According to DFT (r2SCAN), GeS2 (germanium disulfide) (space group P-3m1) has a volume per atom of 21.0 A^3/atom. As measured, GeS2 (I-42d) has a volume of 22.88 Å³/atom (diffraction).

At the DFT (r2SCAN) level, defect chalcopyrite zinc thiogallate (space group I-4) shows a volume per atom of 20.9 A^3/atom.